Simulation summary

MgSiAsP(0 1 2) slab (I212121, orthorhombic); r²SCAN; IP: 5.42 eV
CdIn4Sb4Se (R3m, rhombohedral); r2SCAN+rVV10; formation enthalpy: -0.29 eV atom⁻¹
NaCo2(SeO4)2(OH)·H2O (Cm, monoclinic); r2SCAN+rVV10; calculated bandgap: 1.71 eV
Sc2Zr5O13 (R3, rhombohedral); r²SCAN; density: 5.48 g/cm^3; energy relative to competing phases: 42 meV per atom; cohesion energy: 7.40 eV atom⁻¹ [experimental value: Sc2Zr5O13 (R-3): density = 5420 kg/m³, or 5.42 g/cm³]
Ca3Zn (Cmcm, orthorhombic); r²SCAN; spectral width of the transparent region above the lowest plasmon frequency: 0.00 eV; bandwidth of hyperbolic dispersion: 0.00 eV; CIELAB chroma: 2; lightness in CIE L*a*b* colour space: 87; CIELAB a*: 1; yellowness (b*): 2
ScGaO3 (P63cm, hexagonal); strained cells' stresses (r2SCAN); longitudinal modulus CL as entered in AMSET: 320 GPa
Hf3Te2 (I4/mmm, tetragonal); r2SCAN+rVV10, from the Fermi surface; ⟨ωp⟩: 3.09 eV
Nb3MoSe2S6 (Imm2, orthorhombic); r²SCAN; bandwidth of hyperbolic dispersion: 0.00 eV; CIELAB chroma: 6; lightness in CIE L*a*b* colour space: 65; CIELAB a*: -1; yellowness (b*): -6; smallest eigenvalue of the plasma frequency tensor: 0.75 eV
Li2CdSnS4 (I-4, tetragonal); HSE; calculated bandgap: 3.20 eV [experimental value: Li2CdSnS4 (Pmn21): band gap = 3.26 eV (powder, diffuse reflectance)]
magnesium metasilicate (P-1, triclinic); r²SCAN; volume: 10.4 Å3/atom [experimental value: MgSiO3 (Pbca): volume = 10.39 Å³/atom (diffraction)]
Ca3Nb4O12F2 (R-3m, rhombohedral); r²SCAN; bulk elastic modulus: 135 GPa
CdZnTe2 (I-42d, tetragonal); r2SCAN+rVV10; bulk elastic modulus: 47 GPa